stishovite (O2Si), P_Si defect, 1 of 8 replaced
functional: TASK
theoretical widest gap near the Fermi level: 3.471 eV
theoretical gap between filled and empty levels: 0.346 eV
experiment: undoped O2Si (P42/mnm): optical gap 8.75 eV (single crystal, 290 K, optical absorption threshold)

As4Be2SiSn in I-4, Bi_As defect, dopant: Bi, 12.5%
functional: r2SCAN meta-GGA
theoretical widest gap near the Fermi level: 0.529 eV
theoretical gap between filled and empty levels: 0.529 eV

NaYPO4F in C2/m, Sc substituting for Y, 1 in 4
functional: DD-RSH-CAM
theoretical widest gap near the Fermi level: 9.794 eV
theoretical gap between filled and empty levels: 9.794 eV

roquesite (CuInS2), Hf_Cu defect, 1 of 8 replaced
functional: HSE06 hybrid DFT
theoretical widest gap near the Fermi level: 0.994 eV
theoretical gap between filled and empty levels: 0.000 eV
net spin moment of the cell: 1 μB
largest spin moment on one atom: 0.379 μB
experiment: undoped CuInS2 (chalcopyrite, I-42d): band gap 1.5 eV (298 K)